{"compound": "rock salt NaI", "system": "ε_biax = -1.2% in the (001) plane", "method": "HSE06@PBE", "theoretical band gap [eV]": 4.70, "observed": "unstrained NaI (Fm-3m): band gap 5.86 eV"}
{"compound": "orthorhombic TaW", "space_group": "#65", "method": "PBEsol", "lowest optical phonon at the zone centre (negative if imaginary) [cm⁻¹]": 139.8}
{"compound": "cubic PdIn", "space_group": "#221", "system": "-1.5% uniaxial strain parallel to [001]", "method": "r²SCAN", "remark": "without LO-TO splitting", "highest zone-center phonon frequency [cm-1]": 143}
{"compound": "TiO2(B)", "space_group": "#12", "system": "ε_biax = +0.8% in the (001) plane", "method": "Buckingham (force field)", "energy relative to the unstrained cell [meV/atom]": 1.779, "mean in-plane stress, positive in tension [GPa]": 2.938}
{"compound": "tetragonal Ta5Ge3", "space_group": "#140", "system": "ε_biax = +2.4% in the (001) plane", "method": "PBEsol", "lattice constant a [Å]": 6.760, "lattice constant c [Å]": 11.73, "density [g/cm³]": 13.91, "mean distance to the nearest neighbour [Å]": 2.654, "shortest distance from Ge to its first shell of neighbours [Å]": 2.622, "longest distance from Ge to its first shell of neighbours [Å]": 2.934, "observed": "unstrained Ta5Ge3 (α, I4/mcm): a = 6.599, c = 12.01 Å"}
{"compound": "Nb2CN", "space_group": "Imm2", "system": "-1.5% biaxial strain in the (010) plane", "method": "PBE", "lattice constant a [Å]": 2.961, "lattice constant b [Å]": 5.761, "lattice constant c [Å]": 5.132, "density [g/cm³]": 8.035, "mean distance to the nearest neighbour [Å]": 2.220, "shortest distance from C to its first shell of neighbours [Å]": 2.226}
{"compound": "hexagonal TiAl", "space_group": "#187", "method": "r²SCAN", "lowest optical phonon at the zone centre (negative if imaginary) [cm⁻¹]": 198.3}
{"compound": "orthorhombic NbTi3O8", "space_group": "#21", "method": "PBEsol", "remark": "doubtful", "density of states within about 0.4 eV of the Fermi level [states/eV per atom]": 0.336}
{"compound": "hexagonal In2GaAlS6", "space_group": "#187", "method": "PBEsol", "lattice constant a [Å]": 3.947, "lattice constant c [Å]": 15.30, "density [g/cm³]": 4.171, "mean distance to the nearest neighbour [Å]": 2.429, "shortest distance from Ga to its first shell of neighbours [Å]": 2.279, "longest distance from Ga to its first shell of neighbours [Å]": 2.500}
{"compound": "WMoSe4", "space_group": "P-6m2", "method": "PBEsol", "theoretical smallest direct gap [eV]": 1.290, "observed": "WMoSe4 (alloy, P63/mmc): smallest direct gap 1.6 eV (80 K, reflectance)"}
{"compound": "tetragonal SnBi2Se4", "space_group": "#119", "method": "r²SCAN", "remark": "doubtful: it includes the strain energy of another functional's geometry", "formation energy [eV/atom]": -0.34}
{"compound": "monoclinic ZrSiN2O", "space_group": "#4", "method": "LDA+U", "volume [Å³/atom]": 15.3}